{"formula": "Cs₂BeMnCl₆", "sg": "Fm3̄m, No. 225", "xc": "r2SCAN+rVV10", "formation energy from the elements [eV atom⁻¹]": -1.9}
{"formula": "BaAuGa", "sg": "P6₃/mmc, No. 194", "xc": "r2SCAN", "formation energy from the elements [eV atom⁻¹]": -0.7}
{"formula": "Ge₆SiAs₄", "sg": "Cm, No. 8", "xc": "r2SCAN+rVV10", "formation energy from the elements [eV atom⁻¹]": 0.0}
{"formula": "rock-salt SnSe", "xc": "vdW-DF-cx", "formation energy from the elements [eV atom⁻¹]": -0.4, "experimental value": "SnSe (Pnma): formation enthalpy = -89.96 kJ/mol"}